Computed values

[GGA-PBEsol] full-Heusler Ru2HfSn: volume = 16.1 Å³ per atom
[vdW-DF-cx] chalcopyrite CuAlSe2 (I-42d): volume = 21.6 Å³ per atom; vs measured: volume 21.54 Å³/atom (diffraction)
[GGA-PBE] orthorhombic Dy2S3 (dysprosium sulfide) (Pnma): volume = 21.6 Å³ per atom; vs measured: volume 21.38 Å³/atom (diffraction)
[optB86b-vdW] ZnAl2O4 spinel (Fd-3m): volume = 9.6 Å³ per atom; vs measured: volume 9.44 Å³/atom (diffraction)
[GGA-PBE] alpha-NiS: volume = 13.4 Å³ per atom; vs measured: volume 13.71 Å³/atom (300 K, diffraction)
[LAK] α-Sb5O7I: volume = 21.1 Å³ per atom; vs measured: volume 19.20 Å³/atom (diffraction)
[RPBE] monoclinic Pb2O3 (lead oxide) (P2_1/c): volume = 17.1 Å³ per atom; vs measured: volume 15.28 Å³/atom (diffraction)
[vdW-DF-cx] D023 HfAl3: volume = 16.9 Å³ per atom
[r²SCAN] cubic Ni-Hf-Ga compound Ni2HfGa (Fm-3m): volume = 13.7 Å³ per atom; vs measured: volume 13.81 Å³/atom (diffraction)
[LAK] rock-salt VN (Fm-3m): volume = 9.3 Å³ per atom; vs measured: volume 8.77 Å³/atom (diffraction)
[GGA-PBEsol] La3Te4 (I-43d): volume = 30.9 Å³ per atom; vs measured: volume 31.79 Å³/atom (diffraction)
[revPBE] orthorhombic Pb4V2O4(Se2O5)(SeO3)4 (Fdd2) (remark: it relaxed far from the starting structure): volume = 19.9 Å³ per atom; vs measured: volume 15.07 Å³/atom (296 K, diffraction)
[vdW-DF3-opt2] HoCoO3 (Pnma): volume = 10.1 Å³ per atom; vs measured: volume 10.27 Å³/atom (diffraction)
[BEEF-vdW] rocksalt LaSe (Fm-3m): volume = 28.9 Å³ per atom; vs measured: volume 27.60 Å³/atom (diffraction)
[GGA-PBEsol] phenacite (Be2SiO4): volume = 8.9 Å³ per atom; vs measured: volume 8.85 Å³/atom (diffraction)
[vdW-DF-cx] hcp Co (P6_3/mmc): volume = 10.4 Å³ per atom; vs measured: volume 11.08 Å³/atom (diffraction)